Computed values

compound  symmetry  system  experimental value  functional  remark  result
NaLiNb2Se6  No. 155  -  -  PBE  -  ρ_calc 4.829 g/cc; average nearest-neighbor distance 2.585 Å; cell parameter a 6.934 Å; lattice parameter c 17.09 Å; avg. 1NN shell distance (Se site) 2.576 Å
defect chalcopyrite cadmium gallium selenide  No. 82  -  highest zone-centre phonon = 257 cm⁻¹ (single crystal, room-temperature Raman)  PET-OMat-S (machine-learned potential)  without LO-TO splitting  highest-frequency Γ mode without LO–TO splitting 238 1/cm
In3Al2P4Sb  No. 8  -  -  r2SCAN  -  softest optical mode frequency at q = 0 (negative if unstable) 59.22 1/cm
Au5CuSn6  P-3m1  -0.8% biaxial strain in the (0001) plane  -  PBE+D3  -  density of states within about 0.4 eV of the Fermi energy 0.333 states/eV per atom
InAlO3  No. 167  -  -  PBEsol  -  C33 304.4 GPa; C44 93.04 GPa; Hill-averaged Poisson ratio 0.328; longitudinal sound speed in the polycrystalline material 6.867 km s⁻¹; transverse wave speed c_T in a polycrystalline solid 3.474 km s⁻¹; Debye temperature derived from elastic moduli 539.0 K
MgScB4  Pmmm  -  -  SevenNet-0 (machine-learned potential)  -  arithmetic mean of the Voigt and Reuss shear moduli 80.63 GPa; VRH-averaged elastic modulus E 202.1 GPa
Zr5NbN6  No. 164  -  -  MACE-MPA-0 (machine-learned potential)  -  softest optical mode frequency at q = 0 (negative if unstable) 68.01 1/cm
Cr2B2C  Cmcm  -  -  PBE  -  highest spin moment of any atom 1.070 μ_B
VMoN2  No. 164  -  -  PBEsol  without LO-TO splitting  highest-frequency Γ mode without LO–TO splitting 644 1/cm
TaMo3S5Se3  No. 156  -  -  PET-OMat-S+D3(BJ) (machine-learned potential)  -  V/N 18.6 A^3/atom
NaLaHf2O6  No. 38  at 6 GPa  -  PBE  -  d_max from Na to its first coordination shell 2.539 Å; ΔV/V_0 -3.759 %
K4HgP2  R-3m  -  -  PBEsol  -  heat of formation -0.37 eV per atom
Hf3ZrO8  No. 1  +1.5% shear strain between [010] and [001]  -  mBJ  -  computed smallest direct gap 5.242 eV
GeSnS4  No. 82  -  -  PBE0@PBE  -  computed smallest direct gap 3.774 eV
Cd3Be3S5Se  No. 156  -  -  PBEsol  -  directional harmonic mean hole mass ⟨1/m_h*⟩⁻¹ 0.554 m₀; arithmetic mean of the Voigt and Reuss shear moduli 27.25 GPa; VRH-averaged elastic modulus E 72.28 GPa; C11 96.88 GPa; C12 46.64 GPa
HfPtS4  No. 10  -1.5% uniaxial strain along [100]  -  PET-MAD-S 1.6+D3(BJ) (machine-learned potential)  -  V/N 20.3 A^3/atom
alpha-GaAsO4  P3121  -1% biaxial strain in the (0001) plane  -  PBE  -  electron band mass 0.44 m₀
wurtzite copper(I) chloride  -  -1.5% biaxial strain in the (0001) plane  unstrained CuCl (P63mc): volume = 21.25 Å³/atom (diffraction)  PBEsol  -  V/N 18.3 A^3/atom
Li4Mg2SiSn  No. 35  -1% uniaxial strain along [001]  -  MACE-MPA-0 (machine-learned potential)  -  V/N 17.6 A^3/atom
NiN6H12O4  No. 12  -  -  r²SCAN+rVV10  -  V/N 7.8 A^3/atom
MnCoNi2  No. 47  -3% uniaxial strain along [001]  -  MEAM (force field)  -  V/N 11.2 A^3/atom
In2AsSb  No. 156  -  -  PBE  -  V/N 32.7 A^3/atom
HgCuAl2O4  P-6m2  -  -  SevenNet-l3i5 (machine-learned potential)  -  arithmetic mean of the Voigt and Reuss shear moduli 48.33 GPa; VRH-averaged elastic modulus E 129.5 GPa; C11 271.5 GPa; C12 109.0 GPa; C13 37.77 GPa; C33 300.0 GPa
germanium carbide  No. 166  -  -  PBE  without LO-TO splitting  highest-frequency Γ mode without LO–TO splitting 921 1/cm